Calculated properties

L12 Ni3Sn
functional: LDA
volume: 12.1 Å³/atom
lab value: volume 13.03 Å³/atom (diffraction)

trigonal tin ditelluride (SnTe2) (space group No. 164)
functional: BEEF-vdW
remark: without LO-TO splitting
highest zone-center phonon: 132 cm-1